Computed values

crystal  symmetry  case  method  remark  result  expt.
Cd3Zn3TeS2Se3  P31m  neutral Te-on-Se antisite, 36-atom cell  PBE  -  calculated maximum gap around the Fermi energy 0.903 eV; calculated E_LUMO − E_HOMO 0.903 eV  -
scandium tantalate  Cmmm, orthorhombic  neutral Sc_Ta defect, under -1.6% of biaxial strain in the (001) plane ({001} on the underlying tetragonal axes), 24-atom cell  PBE  doubtful: the moment doesn't fit the electron count, so bands are partly filled on this k-mesh  calculated maximum gap around the Fermi energy 3.167 eV; calculated E_LUMO − E_HOMO 0.000 eV  -
InAl3O6  R3  N substituting for O (4-fold site), 16.7% N  HSE06@PBE  -  calculated maximum gap around the Fermi energy 2.275 eV; calculated E_LUMO − E_HOMO 1.698 eV; net spin magnetic moment per cell 1 μB; maximum local spin moment 0.268 μB  -
In3GaN4  P3m1, trigonal  -  HSE06  -  calculated maximum gap around the Fermi energy 0.872 eV; calculated E_LUMO − E_HOMO 0.872 eV  -
rock-salt lithium chloride  -  -  PBE  -  calculated maximum gap around the Fermi energy 6.283 eV; calculated E_LUMO − E_HOMO 6.283 eV  band gap 9.4 eV (NaCl structure)
hafnium germanate  Cmmm, orthorhombic  neutral H_i defect, 24-atom cell  mBJ  -  calculated maximum gap around the Fermi energy 3.354 eV; calculated E_LUMO − E_HOMO 0.000 eV  -
Mg2Zn3O5  Imm2  -  HSE06@PBE  -  calculated maximum gap around the Fermi energy 3.399 eV; calculated E_LUMO − E_HOMO 3.399 eV  Zn0.6Mg0.4O (alloy, wurtzite, P63mc): optical gap 4.35 eV (film, 298 K, approximate, excitonic absorption edge, barrier layers, optical transmittance)
In2AlN3  P3m1, trigonal  neutral V_In defect (site 1 of 2), 24-atom cell  PBE0  -  calculated maximum gap around the Fermi energy 1.382 eV; calculated E_LUMO − E_HOMO 1.382 eV; net spin magnetic moment per cell 3 μB; maximum local spin moment 0.579 μB  -
CdZnO2  R3m  Ag substituting for Cd, 1 in 7  r2SCAN  -  calculated maximum gap around the Fermi energy 0.209 eV; calculated E_LUMO − E_HOMO 0.000 eV  -
orthorhombic tridymite (silica)  C2221, orthorhombic  As_O defect (site 2 of 3), 12.5% As  HSE06@PBE  -  calculated maximum gap around the Fermi energy 2.102 eV; calculated E_LUMO − E_HOMO 2.079 eV; net spin magnetic moment per cell 1 μB; maximum local spin moment 0.329 μB  undoped SiO2 (P3221): optical gap 9.65 eV (low-loss EELS onset)
Al2AsSb  F-43m, cubic  -  LDA  -  calculated maximum gap around the Fermi energy 0.387 eV; calculated E_LUMO − E_HOMO 0.387 eV  -
Cu6Hg3As4S12  R3  neutral Hg-on-As antisite (site 2 of 2), 25-atom cell  LDA  -  calculated maximum gap around the Fermi energy 0.351 eV; calculated E_LUMO − E_HOMO 0.000 eV  -
InGaO3  Cm, monoclinic  -  PBE0@PBE  -  calculated maximum gap around the Fermi energy 3.444 eV; calculated E_LUMO − E_HOMO 3.444 eV  InGaO3 (β-Ga2O3 type, C2/m): band gap 3.3 eV (approximate)
gold(I) bromide  -  two-dimensional structure  AM05  -  calculated maximum gap around the Fermi energy 2.273 eV; calculated E_LUMO − E_HOMO 2.273 eV  -
Zn4S3O  P-43m, cubic  neutral V_Zn defect, 32-atom cell  PBE  doubtful: the moment doesn't fit the electron count, so bands are partly filled on this k-mesh  calculated maximum gap around the Fermi energy 1.143 eV; calculated E_LUMO − E_HOMO 0.000 eV  -
SiGe3N4O2  P1, triclinic  -  HSE06@PBE  -  calculated maximum gap around the Fermi energy 4.613 eV; calculated E_LUMO − E_HOMO 4.613 eV  -
Ba2BiTaO6  R-3, rhombohedral  Ag_Ba defect, 1 in 6  HSE06  -  calculated maximum gap around the Fermi energy 3.000 eV; calculated E_LUMO − E_HOMO 0.000 eV; net spin magnetic moment per cell 0.998 μB; maximum local spin moment 0.082 μB  Ba2BiTaO6 (R-3): band gap 3.2 eV (film, 40 nm, optical absorption)
NaLiNb2O6  R3  Zn substituting for Na, 1 in 4  PBE  -  calculated maximum gap around the Fermi energy 2.770 eV; calculated E_LUMO − E_HOMO 0.000 eV  -
rock-salt lead telluride  Fm-3m, cubic  neutral Pb_i defect, 32-atom cell  MS2  -  calculated maximum gap around the Fermi energy 0.465 eV; calculated E_LUMO − E_HOMO 0.000 eV  undoped PbTe (rock salt, Fm-3m): band gap 0.31 eV (300 K)
V2Cl3Br3  -  S_Cl defect in a sheet, 8.33% S  HSE06  doubtful: the cells may differ in a second way, such as a distortion that only some of them made, so their differences needn't come from the stated change  calculated maximum gap around the Fermi energy 2.131 eV; calculated E_LUMO − E_HOMO 2.131 eV  -
PTO  Cmm2, orthorhombic  N_O defect (2-fold site), under -2.4% of biaxial strain in the (110) plane, 1 in 24  HSE06  doubtful  calculated maximum gap around the Fermi energy 1.349 eV  -
wurtzite cadmium telluride  -  neutral V_Te defect, 36-atom cell  PBE0  -  calculated maximum gap around the Fermi energy 2.429 eV; calculated E_LUMO − E_HOMO 2.429 eV  CdTe (P63mc): band gap 1.47 eV (film, UV-Vis absorption)
rock-salt PbSe  Fm-3m  -  MS2  -  calculated maximum gap around the Fermi energy 0.329 eV; calculated E_LUMO − E_HOMO 0.329 eV  band gap 0.28 eV (300 K)
PbSb2O3S3  Cm, monoclinic  Sn_Sb defect, 1 in 6  r2SCAN  -  calculated maximum gap around the Fermi energy 1.412 eV; calculated E_LUMO − E_HOMO 0.535 eV  -
BeZnO2  P3m1, trigonal  neutral V_O defect (next to 1 Be), 36-atom cell  PBE  -  calculated maximum gap around the Fermi energy 2.419 eV; calculated E_LUMO − E_HOMO 2.419 eV  -
InGaAl2O6  R3, rhombohedral  neutral In_Al defect (site 2 of 2), 40-atom cell  HSE06@PBE  -  calculated maximum gap around the Fermi energy 4.793 eV; calculated E_LUMO − E_HOMO 4.793 eV  -
Cs2SnSe3  C2/m, monoclinic  -  HSE06@PBE  -  calculated maximum gap around the Fermi energy 2.726 eV; calculated E_LUMO − E_HOMO 2.726 eV  -
Ga5P2As3  Cm  Si substituting for Ga (site 1 of 5), 1 in 15  PBEsol  -  calculated maximum gap around the Fermi energy 0.399 eV; calculated E_LUMO − E_HOMO 0.000 eV  undoped GaAs0.6P0.4 (alloy, F-43m): band gap 1.91 eV (300 K)
ReSTe  F-43m, cubic  As_S defect, 12.5% As  LAK  -  calculated maximum gap around the Fermi energy 0.300 eV; calculated E_LUMO − E_HOMO 0.000 eV  -
In3Ga2AlN6  Cm, monoclinic  Ge_Ga defect (site 1 of 2), 1 in 6  PBEsol  -  calculated maximum gap around the Fermi energy 0.590 eV; calculated E_LUMO − E_HOMO 0.000 eV  -
Bi2InSbTe6  -  neutral V_Te defect (next to 1 Bi and 2 Sb) in a sheet, 20-atom cell  PBE0@PBE  doubtful  calculated maximum gap around the Fermi energy 0.923 eV  -
Al3InGa2P3As3  Cm, monoclinic  -  PBEsol  -  calculated maximum gap around the Fermi energy 1.261 eV; calculated E_LUMO − E_HOMO 1.261 eV  -